Compound & Space group & Case & measured & Method & Remark & Result \\
\hline
Mg-Pt-Pd-Ag compound MgPtPdAg & Pmmm, No. 47 & neutral vacancy on the platinum sublattice (VPt), 32-atom cell, μ$_{i}$ = μ$_{i}$(pure element) & - & PBEsol & - & defect formation energy 1.5 eV \\
L12 Pt$_{3}$Al & - & - & - & PBEsol & - & volume 15 Å³/atom \\
thallium rhenium bromide Tl$_{2}$ReBr$_{6}$ & C2/m, No. 12 & substitutional tellurium impurity at the bromine site (TeBr) (site 1 of 2), 1 out of 24 & - & LDA & not the ground state; doubtful: it includes the strain energy of another functional's geometry & substitution energy 1.8 eV \\
Cu2Te & C2/m & - & - & r²SCAN+D3(BJ) & - & density of states within about 0.4 eV of the Fermi level 0.225 states/eV per atom \\
Ba-Sr-Ca compound Ba$_{3}$Sr$_{2}$Ca & Pm, No. 6 & - & - & PBEsol & - & density of states within about 0.4 eV of the Fermi level 1.566 states/eV per atom; shear modulus (Hill average) 5.79 GPa; Young's modulus (Hill average) 14.68 GPa; highest zone-centre vibration of the computed cell 105.2 cm⁻¹; energy of mixing from Ba5Ca and Sr5Ca in the P-62m structure 2.278 meV/atom; Poisson's ratio (Hill average) 0.267 \\
Co2Pt2Ni3 & R3m & - & - & SevenNet-l3i5 (machine-learned potential) & - & volume 13 Å³/atom \\
lanthanum silver gold silicide La$_{4}$AgAuSi$_{4}$ & Cm, No. 8 & - & - & HSEsol & - & density of states within about 0.4 eV of the Fermi level 0.509 states/eV per atom \\
Fe-Pd-Au compound Fe$_{2}$Pd$_{6}$Au & Fmmm, No. 69 & - & - & r2SCAN & - & density of states within about 0.2 eV of the Fermi level 0.603 states/eV per atom; spin polarisation near the Fermi level -55.38 %; largest spin moment on one atom 3.479 μB \\
lanthanum platinum silicide La$_{3}$PtSi$_{3}$ & P$\bar{1}$, No. 2 & neutral vacancy on the silicon sublattice (VSi) (next to 2 Si), 28-atom cell, μ$_{i}$ = μ$_{i}$(pure element) & - & HSE06 & doubtful: it includes the strain energy of another functional's geometry & defect formation energy 2.5 eV \\
yttrium titanium oxysulfide(101) surface & I4/mmm, No. 139 & thickness t = 7.4 Å & bulk Y2Ti2O5S2 (Ruddlesden-Popper type layered perovskite, tetragonal, I4/mmm): band gap 1.9 eV (powder, UV-vis diffuse reflectance spectroscopy) & HSE06 & - & computed smallest direct gap 2.406 eV \\
MnFeSi2 & P21 & neutral H interstitial, 32-atom cell & - & r2SCAN & - & largest shift of a host atom 0.087 Å \\
RbSbS$_{2}$ & P$\bar{1}$, No. 2 & substitutional lead impurity at the antimony site (PbSb) (site 2 of 2), dopant: Pb, 25% & - & HLE17 & - & computed widest gap near the Fermi level 2.343 eV; computed gap between filled and empty levels 0.000 eV \\